DFT results

tetradymite-type Sb₂SeTe₂, biaxially strained by +0.8% in the (0001) plane by PET-OMat-S+D3(BJ) (machine-learned potential) → V/N 30 Å3/atom; vs experiment: unstrained Sb2SeTe2 (R-3m): volume = 30.32 Å³/atom (302 K, diffraction)
beta-MoSi2 in P6222, +1.6% uniaxial strain along [1-100] by PET-OMAD-S (machine-learned potential) → V/N 13 Å3/atom; vs experiment: unstrained MoSi2 (I4/mmm): volume = 13.42 Å³/atom (diffraction)
ordered WGe₀.₅Si₁.₅ in Cmmm by r²SCAN → V/N 14 Å3/atom
O1-CoO₂ by vdW-DF-cx → V/N 9 Å3/atom; vs experiment: CoO2 (Cm): volume = 10.12 Å³/atom (diffraction)
MoW₂Si₆ in C2/m, biaxially strained by -0.5% in the (001) plane by PBEsol → V/N 13 Å3/atom
Al₂GaP₃ in P3m1 by WC → V/N 21 Å3/atom
Sn₂Au₂CuAg₃ in Amm2 by PBEsol → V/N 18 Å3/atom
pyrite-type SnO₂ in Pa3̄ by PET-OMat-S+D3(BJ) (machine-learned potential) → V/N 11 Å3/atom; vs experiment: SnO2 (P42/mnm): volume = 11.92 Å³/atom (diffraction)